First-principles data

- Sr₂Cu₆P₅ (I4/mmm), As_P center (site 3 of 3), x_As = 10%: PBE density of states within about 0.4 eV of the Fermi level 0.232 states/eV per atom
- 3R-MoS2 (R3m), sheet, 2 layers: HSE06@PBE (remark: doubtful) ionization potential 5.53 eV [expt.: MoS2 (2H monolayer, P63/mmc): ionisation energy 6.02 eV (monolayer, UPS)]
- Bi₃SbSeSTe₄, Sb_Bi⁰ center (next to 1 Se and 5 Te) in a sheet, calculated in a cell of 20 atoms: PBE (remark: doubtful) electron affinity 4.44 eV
- zinc-blende InN, (110)-oriented surface, 7.1 Å thick film: PBE electron affinity 4.66 eV [expt.: InN (P63mc): electron affinity 5.8 eV (approximate value)]